hybrid DFT (HSE06) run on MoAg4 (space group I4/mmm), on the lattice of MoPt4 finished: calculated band gap = 0.00 eV
DD-r2SCANH run on MgZnC2N4 (space group R-3m) finished: calculated band gap = 5.20 eV
r2SCAN+D3(BJ) run on Al2TeSe (space group P-6m2) finished: calculated band gap = 1.26 eV
DFT-PBEsol run on Y2Ni6AlTl3 (space group C2/m) finished: calculated band gap = 0.00 eV
evGW@r2SCAN run on CoRh3Bi4S4 (space group R3) finished: calculated band gap = 0.92 eV
TM run on Au2TeBr6 (space group R-3) finished: calculated band gap = 1.39 eV
hybrid DFT (HSE06) run on CdSn3Te4 (space group R-3m) (remark: doubtful: so small a gap may close between the k-points) finished: calculated band gap = 0.05 eV; vs experimental value: CdSn3Te4 (rock salt, Fm-3m): optical gap 0.8 eV (film, 298 K, direct, approximate, optical transmission)
DFT-PBEsol run on Ti6RuPd (space group Pm-3) finished: calculated band gap = 0.00 eV
sX-LDA run on GeZrO3 (space group P4mm) finished: calculated band gap = 2.10 eV
WC run on CaAuAs (space group P-6m2) finished: calculated band gap = 0.00 eV
r2SCAN+D3(BJ) run on V2S5 (space group P2_1/m), +0.5% uniaxial strain along [010] finished: calculated band gap = 0.00 eV
PBEsol+DMFT run on V2MoSe6 (space group P-6m2) finished: calculated band gap = 0.00 eV
HSEsol run on PtAg3Au3In5 (space group P3m1) finished: calculated band gap = 0.00 eV
DFT-PBEsol run on W3MoSi8 (space group Cmmm), +3.6% biaxial strain in the (010) plane, other dimensions held finished: calculated band gap = 0.00 eV
PBEsol+DMFT run on Pt4RhCu5 (space group C2/m) finished: calculated band gap = 0.00 eV
DFT (r2SCAN) run on Cr4ZrSe8 (space group P-3m1), spins ferromagnetic finished: calculated band gap = 0.00 eV
HSEsol run on La3Au2Sn4 (space group C2/m) finished: calculated band gap = 0.00 eV
DFT (r2SCAN) run on Na2Ba2UO2S4 (space group P-1), +2.4% uniaxial strain along [001] finished: calculated band gap = 1.40 eV
TM run on Sr4Bi2O (space group I4mm) finished: calculated band gap = 0.87 eV
PBE0 run on In4BiAs2Sb (space group C222), C222 order (remark: doubtful: the k-mesh, or the interpolation on it, may be too coarse) finished: calculated band gap = 0.59 eV
evGW0@r2SCAN run on C2ClNO (space group P-1) finished: calculated band gap = 7.23 eV
DFT (LDA) run on Sc3Ag3MnSe8 (space group R-3m) finished: calculated band gap = 0.00 eV
hybrid DFT (HSE06) run on chalcopyrite CuInS2, at 4.5 GPa finished: calculated band gap = 1.48 eV; vs experimental value: CuInS2 (I-42d) at ambient pressure: band gap 1.5 eV (optical absorption and thermoreflectance)
hybrid DFT (HSE06) run on ScPd2Ga4 (space group R-3m), +2% uniaxial strain along [11-20], other dimensions held finished: calculated band gap = 0.00 eV
hybrid DFT (HSE06) run on K5AuP2 (space group R-3m) finished: calculated band gap = 1.71 eV
HSE12s run on CoGe (space group F-43m) finished: calculated band gap = 0.00 eV; vs experimental value: CoGe (P213): band gap 0 eV (metallic, no gap)
OFR2 run on BaPb2Ta2O8 (space group R3m) finished: calculated band gap = 3.59 eV
GW (G0W0@HSE06) run on Mg3Ga2O6 (space group R3m), on the lattice of Mg3In2O6 finished: calculated band gap = 3.66 eV
DFT-PBEsol run on Cr8Os (space group I4/mmm) finished: calculated band gap = 0.00 eV
hybrid DFT (HSE06) run on Na3PuO4 (space group Fmmm), +3.6% biaxial strain in the (001) plane, other dimensions held (remark: doubtful) finished: calculated band gap = 0.00 eV
hybrid DFT (HSE06) run on ZnGa2SnO6 (space group R3), +3% uniaxial strain along [11-20] finished: calculated band gap = 3.59 eV
DFT (r2SCAN) run on NiAg4 (space group I4/mmm) finished: calculated band gap = 0.00 eV